First-principles data

MnTe (space group P6₃/mmc, no. 194) | MACE-MPA-0 (machine-learned potential) | cell volume per atom 23.9 A^3/atom; vs measured: volume 25.25 Å³/atom (diffraction)
Y2HfTiO7 (space group Cm), at 2.5 GPa | DFT-r2SCAN | cell volume per atom 12.4 A^3/atom